Formula; Symmetry; Case; Method; Remark; Result; experiment
indium germanide (In3Ge); I4/mmm; constrained to the In3Sn lattice; BEEF-vdW; -; average vF 9.178 10⁵ m/s; -
indium gallium nitride (InGaN2); R-3m; under an applied pressure of 6 GPa; LAK; -; average volume per atom 11.0 Å3/atom; -
TiCu2Al; Fm-3m; -; MS0; -; "electronic density of states near the Fermi level (within about 0.2 eV) 0.395 states/eV per atom; average vF 5.388 10⁵ m/s"; -
silver fluoride (AgF); P6_3/mmc; -2.4% biaxial strain parallel to (0001); PET-OMat-S (machine-learned potential); -; lowest optical phonon frequency at Γ (imaginary shown as negative) 47.19 cm^-1; -
cubic perovskite BaMoO3; Pm-3m; under uniaxial strain of -1% in the [111] direction; GGA-PBEsol; without LO-TO splitting; highest optical phonon frequency at Γ 569 cm^-1; -
FrCs2I2Br; Cm; -; GGA-PBEsol; -; bulk modulus K 10 GPa; -
Al3As2Sb; P3m1; -; GGA-PBEsol; -; average volume per atom 25.0 Å3/atom; -
silver copper fluoride (AgCuF6); R-3; -; SevenNet-0 (machine-learned potential); without LO-TO splitting; highest optical phonon frequency at Γ 397 cm^-1; -
sodium lithium strontium selenide (NaLi3Sr2Se4); Cm; -; r2SCAN meta-GGA; without LO-TO splitting; highest optical phonon frequency at Γ 354 cm^-1; -
ZnGeO3; C2/m; constrained to the ZnSnO3 lattice; r2SCAN meta-GGA; -; "mean NN distance 1.895 angstrom; average distance from the Ge site to its 6 nearest neighbors 2.023 angstrom"; -
LaSc2NSe2; P-3m1; -; GGA-PBEsol; without LO-TO splitting; highest optical phonon frequency at Γ 391 cm^-1; -
magnesium boride (MgB); R-3m; -; PET-OMAD-S (machine-learned potential); -; average volume per atom 12.4 Å3/atom; -
Cu4TiTe4; I-42m; -0.75% uniaxial strain along [110]; r2SCAN meta-GGA; -; calculated minimum direct band gap 1.300 eV; -
dehydroxylated pyrophyllite (Al2Si4O11); P-1; +0.75% uniaxial strain along [010]; rVV10; -; "strain-induced change in total energy 0.356 meV per atom; σ (uniaxial, tension positive) 1.156 GPa"; -
In2STe2; Imm2; -; r2SCAN meta-GGA; doubtful: two programs disagree under PBEsol; "density ρ 5.046 g/cm3; c 6.052 angstrom"; -
CsSrH2F; P4/mmm; at 1 GPa; HSE06 hybrid DFT; -; average volume per atom 21.9 Å3/atom; -
scandium indium aluminum nitride (ScInAlN3); P3m1; -; r2SCAN+rVV10; doubtful; orientationally averaged effective hole mass (harmonic average) 0.692 m_0; -
Sn4SiGe5; R3m; under an applied pressure of 1 GPa; r2SCAN meta-GGA; -; lowest optical phonon frequency at Γ (imaginary shown as negative) 31.22 cm^-1; -
Al3B2P3Sb2; R3m; constrained to the Al3B2P3As2 lattice; optB86b-vdW; -; electronic density of states near the Fermi level (within about 0.2 eV) 0.154 states/eV per atom; -
intermetallic MgHfNiZn; F-43m; constrained to the MgHfPtZn lattice; GGA-PBEsol; -; magnetic moment per atom 0.00 μB/atom; -
magnesium thallium nitride (Mg6Tl2N); Fm-3m; -; WC; -; lowest optical phonon frequency at Γ (imaginary shown as negative) 63.30 cm^-1; -
Ag3NbS2TeSe; Cm; +1% biaxial strain parallel to (001); r2SCAN meta-GGA; -; "strain-induced change in total energy 1.013 meV per atom; average in-plane stress (tensile positive) 0.534 GPa"; -
SrNiGa3; I4mm; -; GGA-PBEsol; without LO-TO splitting; highest optical phonon frequency at Γ 228 cm^-1; -
Co8SiGe; P4/m; -; HSE06 hybrid DFT; -; "electronic density of states near the Fermi level (within about 0.4 eV) 0.247 states/eV per atom; near-EF spin polarization -1.02 %; largest atomic spin magnetic moment 1.838 Bohr magnetons; ΔE_mix vs. I4/m Co4Si and I4/m Co4Ge 0.295 meV per atom"; -
As2S2Te; R3m; on the lattice of Sb2S2Te; rVV10; -; lowest optical phonon frequency at Γ (imaginary shown as negative) -132.9 cm^-1; -
BiSb5WO12; P1; -; DSH; -; calculated VBM–CBM gap 4.15 eV; -
intermetallic Ti3Co; Immm; +4.5% shear, axes [100] and [001]; HSE06 hybrid DFT; -; lowest optical phonon frequency at Γ (imaginary shown as negative) 155.3 cm^-1; -
ZnNi5V4O16; C2/m; -; HSE06 hybrid DFT; -; "mean bond length at the Zn site for 6-fold coordination 2.096 angstrom; mean bond length at the Ni site for 6-fold coordination 2.067 angstrom"; -
intermetallic Ca2AgIn; Fm-3m; -; r2SCAN+SOC; -; E_f -0.42 eV per atom; -
L12 Pt3Ag; Pm-3m; -; optB88-vdW; -; average volume per atom 16.2 Å3/atom; volume = 14.83 Å³/atom (diffraction)
GeSi3; P-3m1; -; GGA-PBEsol; -; calculated VBM–CBM gap 0.28 eV; -
gallium vanadium oxide (GaVO4); I-4; under an applied pressure of 6 GPa; r2SCAN meta-GGA; -; lowest optical phonon frequency at Γ (imaginary shown as negative) 154.6 cm^-1; -